First-principles data

Ag1 As2 Cu1 Ga4 Te4 (space group C222, No. 21) (at 8 GPa) was studied in HSE06, where its computed band gap equals 1.27 eV. Within r2SCAN, Au1 Ni1 Pt2 Sc4 (space group R3̄m, No. 166) (at 8 GPa) is found to have a N(E) within ~0.2 eV of EF of 0.573 states/eV per atom. Within r2SCAN, LaLuSc2Se6 (space group P3m1) (remark: doubtful: the cell's symmetry or starting geometry may have kept it from a lower structure) is found to have an electron effective mass m* of 0.50 mₑ. Al2 N1 P1 (space group Amm2, No. 38) was studied in LDA (remark: doubtful: it relaxed to a cell whose proportions differ from the given one's by over 8%), where its enthalpy of formation equals -0.56 eV per atom. As5 Ga7 Sb2 (space group R3m, No. 160) was studied in PBEsol, where its enthalpy of formation equals -0.23 eV per atom. Rb2 S4 Sn2 Sr1 (space group C2/m, No. 12) was studied in WC, where its electron effective mass m* equals 0.41 mₑ. Within PBEsol, Hg3 Pb1 Te4 (space group I4̄2m, No. 121) is found to have a second-order elastic constant C11 of 42.56 GPa, a second-order elastic constant C12 of 35.31 GPa, a second-order elastic constant C13 of 33.70 GPa, a second-order elastic constant C33 of 44.13 GPa and a second-order elastic constant C44 of -1.80 GPa. sulphur (space group P3₂21, No. 154) (at 0.5 GPa) was studied in MACE-MPA-0+D3(BJ) (machine-learned potential), where its mean atomic volume equals 24.7 Å3/atom. Measurements on S (Fddd) at ambient pressure find a volume of 25.76 Å³/atom (298 K, diffraction). MgCdZnSe3 (space group P63mc) (at 6 GPa) was studied in HSE06, where its computed direct gap Eg,dir equals 2.353 eV and its directional harmonic mean hole mass ⟨1/mh*⟩⁻¹ equals 0.512 mₑ. Within rev-vdW-DF2, Br2 Cl1 Hf1 (space group Amm2, No. 38) is found to have a N(E) within ~0.2 eV of EF of 0.478 states/eV per atom. Ti2Cu3 (space group I4/mmm) (+1% biaxial strain in the (001) plane) was studied in r2SCAN, where its magnetization M equals 0.27 μB/atom. potassium pentafluoromanganate(III) (space group P4/mmm, No. 123) was studied in PBEsol (remark: not the ground state), where its enthalpy of formation equals -2.67 eV per atom.